{"compound": "Cd2HgMg2Te6Zn", "space_group": "C2", "method": "PET-MAD-S 1.6 (machine-learned potential)", "volume [Å³ per atom]": 33.5}
{"compound": "Cd6Mg2S3Se5", "space_group": "Cm", "method": "LDA", "volume [Å³ per atom]": 25.3}
{"compound": "osbornite (NTi)", "experiment": "volume 9.49 Å³/atom (diffraction)", "method": "LDA", "volume [Å³ per atom]": 9.1}
{"compound": "HgNa2O2", "space_group": "I4/mmm", "experiment": "volume 15.58 Å³/atom (diffraction)", "method": "PBE", "volume [Å³ per atom]": 16.2}
{"compound": "Mg2Bi", "space_group": "Amm2", "method": "PBEsol", "volume [Å³ per atom]": 25.2}
{"compound": "C2NbV", "space_group": "R-3m", "method": "PET-OMat-S (machine-learned potential)", "volume [Å³ per atom]": 10.3}
{"compound": "low quartz (O2Si)", "experiment": "volume 12.54 Å³/atom (diffraction)", "method": "r²SCAN", "volume [Å³ per atom]": 12.7}
{"compound": "Ba2O6SnZr", "space_group": "P4/mmm", "method": "LDA", "volume [Å³ per atom]": 13.9}
{"compound": "O4TiW", "space_group": "Pmma", "method": "PBEsol", "volume [Å³ per atom]": 11.2}
{"compound": "Ba3P4", "space_group": "Fdd2", "experiment": "volume 29.74 Å³/atom (diffraction)", "method": "CHGNet 0.3.0 (machine-learned potential)", "volume [Å³ per atom]": 31.2}
{"compound": "As2Ga2In3P3", "space_group": "Imm2", "method": "LDA", "volume [Å³ per atom]": 23.6}
{"compound": "Cd2Te3Zn", "space_group": "C2", "method": "PET-MAD-S 1.6+D3(BJ) (machine-learned potential)", "volume [Å³ per atom]": 32.2}
{"compound": "beta-AlCuO2", "experiment": "AlCuO2 (R-3m): volume 10.04 Å³/atom (diffraction)", "method": "MACE-MPA-0 (machine-learned potential)", "volume [Å³ per atom]": 11.4}
{"compound": "Al4As3P", "space_group": "P63mc", "method": "GFN1-xTB (tight binding)", "volume [Å³ per atom]": 21.5}
{"compound": "body-centered cubic Nb", "experiment": "volume 18.07 Å³/atom (diffraction)", "method": "PW91", "volume [Å³ per atom]": 18.0}
{"compound": "Mo2W3", "space_group": "C2/m", "method": "EAM (force field)", "volume [Å³ per atom]": 15.9}
{"compound": "MgSi2", "space_group": "R-3m", "method": "PBE", "volume [Å³ per atom]": 19.9}
{"compound": "ilmenite LiNbO3", "experiment": "volume 11.26 Å³/atom (diffraction)", "method": "PW91", "volume [Å³ per atom]": 11.5}
{"compound": "O4SiTi", "space_group": "Cmmm", "method": "LDA", "volume [Å³ per atom]": 8.9}
{"compound": "CuRbTe", "space_group": "P4/nmm", "method": "MACE-MPA-0+D3(BJ) (machine-learned potential)", "volume [Å³ per atom]": 28.2}
{"compound": "B12P6As3BiSb2", "space_group": "Pm", "method": "PBEsol", "volume [Å³ per atom]": 13.6}
{"compound": "AlInGa6Sb8", "space_group": "F-43m", "method": "PET-OMAD-S+D3(BJ) (machine-learned potential)", "volume [Å³ per atom]": 28.3}
{"compound": "CdMg3S4", "space_group": "C2/m", "method": "MACE-MPA-0 (machine-learned potential)", "volume [Å³ per atom]": 18.6}
{"compound": "F4KY", "space_group": "R-3m", "experiment": "F4KY (P32): volume 16.39 Å³/atom (293 K, diffraction)", "method": "SevenNet-l3i5 (machine-learned potential)", "volume [Å³ per atom]": 16.6}
{"compound": "H2MgMoO5", "space_group": "P-1", "experiment": "volume 11.79 Å³/atom (diffraction)", "method": "PBE", "volume [Å³ per atom]": 12.2}
{"compound": "Pb2SSe", "space_group": "P4/mmm", "method": "MACE-MPA-0 (machine-learned potential)", "volume [Å³ per atom]": 28.8}
{"compound": "GeN4O2Si3", "space_group": "P1", "method": "MACE-MPA-0 (machine-learned potential)", "volume [Å³ per atom]": 12.7}
{"compound": "Li4Cd2SnPd", "space_group": "P4/mmm", "method": "PBEsol", "volume [Å³ per atom]": 16.3}
{"compound": "LuO6ScY2", "space_group": "R3", "method": "PBEsol", "volume [Å³ per atom]": 14.4}
{"compound": "OSeZn2", "space_group": "Cmmm", "method": "SevenNet-l3i5 (machine-learned potential)", "volume [Å³ per atom]": 18.2}
{"compound": "hcp Co", "experiment": "volume 11.08 Å³/atom (diffraction)", "method": "PBE", "volume [Å³ per atom]": 10.8}
{"compound": "B2 CuSc", "space_group": "Pm-3m", "experiment": "volume 17.26 Å³/atom (diffraction)", "method": "LDA", "volume [Å³ per atom]": 16.0}